First-principles data

Task: estimate the r2SCAN meta-GGA result for a (102) slab of tetragonal Cd2OTe (I-42d).
Answer: surface energy γ 0.39 J/m2

Q: What does r2SCAN meta-GGA give for the (010) surface of ScPdZn (Cmcm)?
A: The surface energy γ is 1.46 J/m2.

Q: What does HSE06 hybrid DFT give for Rb2HgSnS4 (C2)?
A: The calculated band gap is 2.85 eV.

Q: What does r²SCAN+rVV10 give for tetragonal MgHg4Te5 (magnesium mercury telluride) (I-4m2)?
A: The net magnetic moment μ is 0.00 μB per atom.

Task: estimate the r2SCAN meta-GGA result for orthorhombic Ba2PtSi3 (barium platinum silicide) (Fmmm).
Answer: formation energy -0.75 eV atom⁻¹

Task: estimate the r2SCAN meta-GGA result for the (111) surface of TiTc (Pm-3m).
Answer: surface energy γ 2.88 J/m2

Task: estimate the GGA-PBEsol result for hexagonal vanadium digermanide (VGe2) (P6222).
Answer: density ρ 7.64 g/cm³, decomposition energy ΔEd (compound minus competing phases) 2 meV/atom and DOS at the Fermi level 0.79 per eV per atom

Task: estimate the r2SCAN meta-GGA result for C3As4 (P-43m).
Answer: density ρ 5.86 g/cm³, atomisation energy per atom 4.04 eV atom⁻¹ and DOS at the Fermi level 0.058 per eV per atom

In the lab, Cu6Sn5 (C2/c) shows a volume of 17.78 Å³/atom (diffraction).
Q: What does r²SCAN+rVV10 give for eta′-Cu6Sn5?
A: The V/N is 17.4 Å3/atom.

Task: estimate the r2SCAN meta-GGA result for rhombohedral CuVO3 (copper vanadium oxide) (R3c).
Answer: formation energy -1.85 eV atom⁻¹

Task: estimate the r2SCAN meta-GGA result for a dilute P solute in MnFe6Co5 (Cmmm).
Answer: solution enthalpy ΔH_sol of phosphorus -0.47 eV, solution enthalpy ΔH_sol of P at the solid solubility limit 0.97 eV and misfit volume of P -2.4 Å³

Task: estimate the GGA-PBEsol result for a (013) slab of orthorhombic ZrFeP (zirconium iron phosphide) (Pnma) (no spin).
Answer: work function Φ 3.88 eV

Q: What does r²SCAN+rVV10 give for orthorhombic Cd3Se2S (Cmc21)?
A: The density ρ is 5.36 g/cm³, the decomposition energy ΔEd (compound minus competing phases) is 2 meV/atom and the atomisation energy per atom is 2.82 eV atom⁻¹.

Q: What does r²SCAN, against HSE06's band edges give for a substitutional gallium impurity at the silicon site in moganite (silica) (C2/c)?
A: The EA − EV is 2.60 eV, the depth of the defect's deepest level from the nearer band edge is 2.60 eV, the defect PL peak position is 3.75 eV and the classical carrier capture barrier ΔEb is 2.46 eV.

Q: What does G0W0 with spin-orbit coupling give for orthorhombic Zr3WN6 (zirconium tungsten nitride) (Cmc21)?
A: The calculated band gap is 2.55 eV.

Q: What does the study of a defect (r²SCAN+rVV10, against HSE06's band edges) give for a substitutional boron impurity at the carbon site in carbon dioxide phase I?
A: The ΔEf of the defect at midgap under optimal growth conditions for its formation is 3.29 eV.

In experiments on Ta2PdS6 (C2/m), the band gap is 0.82 eV (nanostructure, 3 layers).
Q: What does optB86b-vdW give for monoclinic Ta2PdS6 (tantalum palladium sulfide) (C2/m)?
A: The calculated band gap is 0.00 eV.

Q: What does r2SCAN meta-GGA give for rhombohedral intermetallic Mg6Zn7 (R-3m)?
A: The bulk modulus K is 63 GPa.

Q: What does r2SCAN meta-GGA give for a (100) slab of tetragonal LiSn4Se5 (lithium tin selenide) (I4/m)?
A: The DFT-r2SCAN adsorption energy of atomic hydrogen is 0.303 eV, the CO adsorption energy (r2SCAN) is -0.33 eV and the ΔE(H*) − ΔE(CO*) computed with r2SCAN is 0.64 eV.

Q: What does r2SCAN meta-GGA give for a (001) slab of β′-molybdenum trioxide (remark: may be polar)?
A: The surface energy γ is 1.81 J/m2.

Task: estimate the RPA, on RPBE's structures result for a (100) slab of tetragonal CaPt3As (calcium platinum arsenide) (P4/nmm).
Answer: ΔE_H* (RPA) -0.88 eV, CO adsorption energy (RPA) -1.84 eV and adsorption energy difference (H minus CO) in the random phase approximation 0.96 eV

Q: What does HSE06 hybrid DFT give for orthorhombic Hf6IrN4 (hafnium iridium nitride) (Cmcm)?
A: The calculated band gap is 0.00 eV.

Task: estimate the HSE06+D3 result for monoclinic CuInTeS (Cc).
Answer: net magnetic moment μ 0.00 μB per atom

Q: What does r2SCAN meta-GGA give for tetragonal intermetallic GdHgSn2 (P4/mmm)?
A: The max. atomic moment is 7.20 μ_B, the saturation magnetization is 0.00 T, the absolute spin polarisation at the Fermi level is 0.00 % and the ferromagnetic stabilization energy relative to the lowest competing magnetic order is -39 meV per magnetic atom.

Task: estimate the r2SCAN meta-GGA result for a (114) slab of tetragonal TiCu2P (titanium copper phosphide) (I41/amd).
Answer: surface energy γ 1.45 J/m2

Task: estimate the r2SCAN meta-GGA result for a (210) slab of tetragonal Zr5TaSi4 (zirconium tantalum silicide) (P4/m).
Answer: surface energy γ 2.26 J/m2

Task: estimate the HSE06 hybrid DFT result for triclinic Ag16Cd8PdSi7O32 (P1).
Answer: calculated smallest direct band-gap energy Eg,dir 1.28 eV

Q: What does r²SCAN+U give for triclinic Y16Mo15O48Te (P-1)?
A: The bulk modulus K is 175 GPa.

Q: What does r2SCAN meta-GGA give for a (100) slab of orthorhombic intermetallic LaAgAl2 (Cmcm)?
A: The work function Φ is 3.37 eV.

Task: estimate the r²SCAN+U result for Na2Ti2Si2O9 (Pbcn).
Answer: formation energy -3.05 eV atom⁻¹

Q: What does r2SCAN meta-GGA give for orthorhombic Ti3ZnN (titanium zinc nitride) (Cmcm)?
A: The modulus of elasticity in shear is 106 GPa and the E is 262 GPa.

Q: What does r2SCAN meta-GGA give for orthorhombic intermetallic Sc3ZnGa2 (Cmcm)?
A: The density ρ is 4.85 g/cm³, the decomposition energy ΔEd (compound minus competing phases) is 42 meV/atom, the atomisation energy per atom is 3.77 eV atom⁻¹ and the DOS at the Fermi level is 0.67 per eV per atom.